Calculated properties

| formula | space group | system | theory | volume [Å³ per atom] | measured |
|---|---|---|---|---|---|
| ThCr2Si2-type Cu2BaS2 | - | - | DFT-PBEsol | 18.3 | Cu2BaS2 (Pnma): volume = 19.67 Å³/atom (diffraction) |
| rhombohedral AlLaO3 | R-3c | at a pressure of 6 GPa | DFT-PBEsol | 10.5 | AlLaO3 (R-3c) at ambient pressure: volume = 10.85 Å³/atom (diffraction) |
| alpha-Sc | - | - | AM05 | 23.8 | volume = 25.00 Å³/atom (diffraction) |
| tetragonal Rb2IBr | P4/mmm | - | DFT-PBEsol | 44.6 | - |
| LaRhGa3 | I4mm | - | DFT-r2SCAN | 19.8 | - |
| tetragonal HgMgSe2 | P-4m2 | - | DFT-PBEsol | 27.5 | - |
| rhombohedral InNaO2 | R-3m | - | DFT-PBE | 13.1 | - |
| Mg3PbS4 | Pm-3m | - | DFT-PBEsol | 20.0 | - |
| antifluorite Li2Se | - | at a pressure of 1.5 GPa | r2SCAN+D4 | 17.0 | Li2Se (Fm-3m) at ambient pressure: volume = 18.05 Å³/atom (diffraction) |
| trigonal AlInN2 | P3m1 | - | PET-OMAD-S (machine-learned potential) | 12.9 | - |
| halite (NaCl) | - | - | DFT-PBEsol | 21.9 | volume = 21.99 Å³/atom (293 K, diffraction) |
| antifluorite Rb2S | Fm-3m | +0.75% uniaxial deformation along [001] | PET-MAD-S 1.6 (machine-learned potential) | 39.0 | unstrained Rb2S (Fm-3m): volume = 37.31 Å³/atom (diffraction) |
| zinc blende BP | - | - | DFT-r2SCAN | 11.6 | volume = 11.77 Å³/atom (diffraction) |
| cubic NiTaSi | F-43m | - | DFT-PBEsol | 14.7 | - |
| B11 AgZr | P4/nmm | - | DFT (LDA) | 18.9 | volume = 19.85 Å³/atom (diffraction) |
| Li4Br3Cl | Pm-3m | - | DFT-PBE | 20.0 | - |
| purple plague (AuAl2) | Fm-3m | - | revTPSS | 18.0 | volume = 18.00 Å³/atom (diffraction) |
| rhombohedral NaPCO | R3m | - | SCAN | 19.7 | - |
| trigonal Mg2BaSb2 | P-3m1 | - | DFT-PBEsol | 31.6 | volume = 31.92 Å³/atom (diffraction) |
| rock salt NaF | - | -3% uniaxial deformation along [110] | PBE+D3 | 12.4 | unstrained NaF (Fm-3m): volume = 12.49 Å³/atom (341 K, diffraction) |
| 3C-Ag | - | - | DFT-PBEsol | 16.7 | volume = 16.87 Å³/atom (diffraction) |
| wurtzite CdSe | P63mc | - | DFT-PBEsol | 28.3 | volume = 28.05 Å³/atom (diffraction) |
| cubic ZnO | F-43m | +1% isotropic strain within the (111) plane | DFT-PBEsol | 11.9 | unstrained ZnO (P63mc): volume = 11.90 Å³/atom (298 K, diffraction) |
| orthorhombic SnSiO4 | Cmmm | - | DFT-PBE | 10.3 | - |